Compound & Space group & System & Theory & Volume [Å³ per atom] & experiment \\
\hline
Fe7Ga & I4/mmm & - & r²SCAN & 11.8 & - \\
In4GeS3 & I4/mmm & - & r²SCAN & 22.1 & - \\
Li2WTcO6 & R3 & - & r²SCAN+U & 10.1 & - \\
Sr2YNbO6 & P21/c & - & r²SCAN & 14.1 & volume 14.05 Å³/atom (293 K, diffraction) \\
V2MnGa & Immm & no spin & r²SCAN & 12.6 & - \\
RuAl12 & Im-3 & - & r²SCAN & 16.0 & - \\
MnPd4 & I4/m & - & r²SCAN & 14.9 & - \\
antiperovskite Cr3GaN & - & - & PBEsol & 10.8 & - \\
hexagonal La2O3 & P-3m1 & - & r²SCAN & 16.4 & La2O3 (Ia-3): volume 18.62 Å³/atom (diffraction) \\
Sr2NCl & R-3m & - & r²SCAN & 23.0 & volume 22.81 Å³/atom (diffraction) \\
Cu4NiSe4 & I-42m & - & r²SCAN & 18.7 & - \\
Fe5Ir7 & Cmmm & - & r²SCAN & 13.4 & - \\
NdCo9Ga4 & I4/mcm & - & r²SCAN & 13.4 & - \\
MgAl2GeN4 & Pmn2_1 & - & r²SCAN & 11.0 & - \\
Fe13Ge2 & C2/m & - & r²SCAN & 11.9 & - \\
Zr4FeRh & I422 & - & r²SCAN & 19.5 & - \\